Calculated properties

AM05 gives CuBa$_{2}$TeO$_{6}$ [C2/m, No. 12] a spin moment of Cu of 0.50 μB. HSE06, corrected for spin-orbit coupling gives LaSbS$_{2}$Br$_{2}$ [P2$_{1}$/c, No. 14] an energy of formation of -1.47 eV/atom. vdW-DF-cx gives Ba3Er2P4S16 [Pbcn] an energy of formation of -1.25 eV/atom. GGA-PBE gives tetragonal lithium lutetium fluoride an elastic constant C33 of 156 GPa, an elastic constant C44 of 37.8 GPa and an elastic constant C66 of 23.9 GPa. rev-vdW-DF2 predicts that Ba2SmInSe5 [Cmc21] has a lattice constant a of 4.308 Å, a lattice constant b of 18.895 Å and a lattice constant c of 13.283 Å. As measured, Ba2SmInSe5 (Cmc21) has a = 4.287, b = 18.805, c = 13.25 Å (153 K, diffraction, on the paper's own axes). rVV10 predicts that perovskite potassium nickel trifluoride has a bulk modulus of 84 GPa. As measured, it has a bulk modulus of 85.1 GPa (adiabatic). PBE+D3 gives spinel mercury chromium sulfide (remark: D3 may have made this false; without LO-TO splitting) a top optical phonon of 380 cm-1. AM05 predicts that MoPt2-type Pt$_{2}$V [Immm, No. 71] has a volume of 14.1 Å³/atom. When it is measured, the volume is 14.39 Å³/atom (diffraction). rVV10 gives almandine garnet Al$_{2}$Fe$_{3}$Si$_{3}$O$_{12}$ an energy of formation of -2.37 eV/atom. Measurements on it find a formation enthalpy of -5249.8 kJ/mol (almandine, 298 K, calorimetry). MACE-MPA-0 (a learned potential that was trained on PBE), at its own relaxed structure and not DFT's predicts that B11 AgZr [P4/nmm, No. 129] has an energy of formation of -0.12 eV/atom. GGA-PBEsol predicts that CdI2-type VCl2 [P-3m1] has a spin moment of V of 2.15 μB. G0W0 from PBE gives pyrope garnet Al$_{2}$Mg$_{3}$Si$_{3}$O$_{12}$ (r2SCAN-optimized structure) a theoretical least direct gap of 8.29 eV. When it is measured, the band gap is 8.7 eV (pyrope, 300 K, normal-incidence specular reflectance). revTPSS predicts that tetragonal CeCoIn₅ [P4/mmm, No. 123] has a spin moment of Ce of 0.69 μB and a spin moment of Co of 0.07 μB. rVV10 predicts that AuCdCsS$_{2}$ [Cmme, No. 67] has a volume of 28.7 Å³/atom. Experiment gives it a volume of 27.93 Å³/atom (diffraction). SCAN predicts that haydeeite (Cu$_{3}$MgO$_{6}$H$_{6}$Cl$_{2}$) has a longitudinal speed of sound of 5.08 km/s, a transverse speed of sound of 2.92 km/s and a Debye temperature of 431 K. HSE06+D3 predicts that rock-salt sodium bromide (remark: without LO-TO splitting) has a top optical phonon of 155 cm-1. In experiments on NaBr (Fm-3m), the highest zone-centre phonon is 135 cm⁻¹ (film, far-infrared transmission). HSEsol gives STGS [P321, No. 150] a theoretical band gap of 5.87 eV. BLYP predicts that neodymium vanadate [I4$_{1}$/amd, No. 141] (remark: without LO-TO splitting) has a top optical phonon of 843 cm-1. In the lab, it shows a highest zone-centre phonon of 871 cm⁻¹ (zircon, single crystal, 298 K, A1g, highest Raman-active mode). rev-vdW-DF2 predicts that CdCl2 [R-3m] has a lattice constant a of 3.852 Å and a lattice constant c of 17.533 Å. Measurements on CdCl2 (R-3m) find a = 3.85, c = 17.46 Å (CdCl2 type). r2SCAN+D4 predicts that potassium peroxide [Cmce, No. 64] has a volume of 18.6 Å³/atom. Experimentally, it has a volume of 19.10 Å³/atom (diffraction). GGA-PBE gives Rh$_{3}$Th$_{7}$ [P6$_{3}$mc, No. 186] a net moment of 0.00 μB/atom. r²SCAN predicts that FeAl [Pm-3m] has a spin moment of Fe of 2.27 μB. In the lab, FeAl (Pm-3m) shows an ordered moment of 0 μB (for Fe). r²SCAN predicts that cubic indium phosphide [F-43m, No. 216] has a volume of 25.8 Å³/atom. Experimentally, it has a volume of 25.27 Å³/atom (diffraction). rVV10 predicts that Bi$_{2}$SrO$_{6}$ [P-31m, No. 162] has an energy of formation of -1.50 eV/atom. BLYP gives alpha-sodium tetraborate a volume of 12.2 Å³/atom. In experiments on it, the volume is 11.34 Å³/atom (298 K, diffraction). r²SCAN gives PdGd [Cmcm, No. 63] a lattice constant a of 3.785 Å, a lattice constant b of 10.648 Å and a lattice constant c of 4.538 Å. In experiments on PdGd (Cmcm), a = 3.736, b = 10.55, c = 4.548 Å (diffraction, on the paper's own axes). PBE0 gives spinel cadmium chromium sulfide an energy of formation of -1.01 eV/atom. rVV10 gives europium(III) fluoride [Pnma, No. 62] a volume of 13.1 Å³/atom. In the lab, it shows a volume of 12.74 Å³/atom (diffraction). BEEF-vdW gives terbium phosphate [I4$_{1}$/amd, No. 141] an elastic constant C33 of 343 GPa, an elastic constant C44 of 68.0 GPa and an elastic constant C66 of 16.0 GPa. PBE+D3 gives dicalcium ferrite [Pnma, No. 62] an isotropic shear modulus of 49.5 GPa, an isotropic Young's modulus of 131 GPa, an isotropic Poisson's ratio of 0.326, an elastic constant C11 of 185 GPa, an elastic constant C12 of 92.1 GPa and an elastic constant C13 of 88.9 GPa. vdW-DF-cx predicts that γ-TiAl [P4/mmm] has an isotropic shear modulus of 71.6 GPa, an isotropic Young's modulus of 179 GPa, an isotropic Poisson's ratio of 0.250, an elastic constant C11 of 210 GPa, an elastic constant C12 of 60.7 GPa and an elastic constant C13 of 89.7 GPa. Experiment gives TiAl (γ, P4/mmm) a shear modulus of 75.7 GPa (298 K), a Young's modulus of 175 GPa and a Poisson's ratio of 0.238. rVV10 predicts that Nb$_{3}$CuO$_{8}$ [P2$_{1}$/c, No. 14] has a lattice constant a of 7.610 Å, a lattice constant b of 5.118 Å, a lattice constant c of 15.444 Å and a cell angle β of 107.10 degrees. In experiments on it, a = 7.536 Å (powder X-ray diffraction, on the paper's own axes).